Calculated properties

formula	symmetry	case	method	remark	volume [Å³/atom]	experiment
K3Cu3P2	R-3m	pressurized to 2 GPa	r2SCAN	-	21.8	K3Cu3P2 (R-3m) at ambient pressure: volume 23.53 Å³/atom (diffraction)
chalcopyrite copper gallium sulfide	I-42d	-	HSE06	-	19.0	volume 18.72 Å³/atom (diffraction)
MnFe2Sn	Fm-3m	-	PBEsol	not the ground state	12.6	-
cobalt monosilicide (CoSi)	Pnma	+2.4% equibiaxial strain in (001)	optB88-vdW	-	12.1	-
Pt5In	P-62m	+1.6% biaxial strain in the (0001) plane	r2SCAN+SOC	-	16.2	-
GeSiC	P3m1	at 6 GPa	PBEsol	-	13.2	-
strontium chloride (SrCl2)	Pnma	-	HSE06	-	30.6	SrCl2 (Fm-3m): volume 28.30 Å³/atom (diffraction)
HfZrTaCu	I4/mmm	-	HSE06	-	19.0	-